First-principles data

Crystal, Space group, Case, Functional, Remark, Result, experiment
MgHgSi₂As₄, I-4, "Sn_As center, site fraction 1/20", PET-OMAD-S (machine-learned potential), -, substitution energy 1.2 eV, -
Ge₂BiSb₃Te₈, Cm, -, hybrid DFT (HSE06), -, calculated widest gap near the Fermi level 0.416 eV; calculated gap between filled and empty levels 0.416 eV, -
CaAuAs, P-6m2, -, MACE-MPA-0 (machine-learned potential), -, formation energy -0.8 eV/atom, -
Ca₄PdAg, P4/mmm, "Ag_Pd⁰ center, 24 atoms/cell", MVS, -, density of states within about 0.4 eV of the Fermi level 0.614 states/eV per atom, -
germanium monoxide, Imm2, "atomically thin sheet, 1-layer", DFT (LDA), -, electron effective mass 0.69 m_e, -
Ca₂NiO₄, Fd-3m, -, DFT (r2SCAN), -, shear modulus (Hill average) 50.76 GPa; Young's modulus (Hill average) 133.7 GPa; elastic constant C11 216.6 GPa; elastic constant C12 74.81 GPa; elastic constant C44 40.49 GPa; largest spin moment on one atom 2.037 μB, -
MgLa2GeO6, R-3, "Sn substituting for Mg, 1 in 4", mBEEF, doubtful: it includes the strain energy of another functional's geometry, substitution energy 6.6 eV, -
ScInCr₂O₈, P-3m1, -, N12, -, onset of strong absorption (10 per μm) 2.370 eV; reflectance at 589 nm 23.99 %; refractive index at 589 nm 2.918; extinction coefficient at 589 nm 0.079; refractive index at 193 nm 1.973; extinction coefficient at 193 nm 1.432, -
Y₂PtAl₆Ge₄, R-3m, "Ge_Al⁰ center (next to 3 Ge and 1 Pt), 52-atom cell, μ_i = μ_i(pure element)", SOGGA11, doubtful: it includes the strain energy of another functional's geometry, formation energy 1.3 eV, -
SrMnTeO₆, P312, "V_O⁰ center, 27 atoms/cell", hybrid DFT (HSE06), -, calculated widest gap near the Fermi level 1.538 eV; calculated gap between filled and empty levels 1.538 eV; net spin moment of the cell 9 μB; largest spin moment on one atom 2.889 μB, -
Y₄AgIn (110) surface, P4/mmm, thickness t = 5.0 Å, DFT (r2SCAN), -, density of states within about 0.2 eV of the Fermi level 1.406 states/eV per atom, -
Y2Cr2CSi2, C2/m, "Ge substituting for Si, 1 in 8", DFT (r2SCAN), -, substitution energy 0.1 eV, -
Sr2Pd4Zn3Al, P-4m2, "In substituting for Al, 1 in 4", DFT (PBEsol), -, density of states within about 0.4 eV of the Fermi level 0.398 states/eV per atom, -
Ag₂In₂GeO₆ (010) surface, C2/m, thickness t = 9.5 Å, r²SCAN+D3(BJ)-ATM, -, calculated smallest direct gap 0.756 eV, -
Ti₃CrN₄, Pmmm, -, OFR2, -, density of states within about 0.4 eV of the Fermi level 0.441 states/eV per atom; spin polarisation near the Fermi level 4.66 %; largest spin moment on one atom 2.267 μB, -
IrPd₈ (001) surface, I4/mmm, thickness t = 3.9 Å, DFT (r2SCAN), -, work function 5.0 eV, -
LiNbFeSn (110) surface, F-43m, thickness t = 8.6 Å, EV93, -, magnetic moment 0.2 μB/atom, -
anatase-type TaNO, -, -, SevenNet-l3i5 (machine-learned potential), -, volume 13 Å³/atom, TaNO (P21/c): volume 10.66 Å³/atom (diffraction)
HfZr₂B₆, P-31m, "V_B⁰ center, 27-atom cell, μ_i = μ_i(pure element)", PET-MAD-S 1.6 (machine-learned potential), -, formation energy 2.5 eV, -
Ba₂Mn₂As₂O, C2/m, "V_O⁰ center, 28 atoms/cell", hybrid DFT (HSE06), -, calculated widest gap near the Fermi level 1.070 eV; calculated gap between filled and empty levels 1.070 eV; net spin moment of the cell 0.000 μB; largest spin moment on one atom 4.450 μB, -
Ti₆PtSn₂, P-62m, -, SCAN, -, density of states within about 0.4 eV of the Fermi level 0.996 states/eV per atom, -
K₂TiBr₄I₂, C2/m, "Nb_Ti center, site fraction 1/4", SOGGA11-X, doubtful, calculated widest gap near the Fermi level 3.623 eV, -
MgIn₃Sn₂ (010) surface, Cmmm, thickness t = 7.1 Å, hybrid DFT (HSE06), -, calculated band gap 0.0 eV, -
ZrTiN, Pmmn, "P_N center, site fraction 1/8", HISS, -, density of states within about 0.4 eV of the Fermi level 0.447 states/eV per atom, -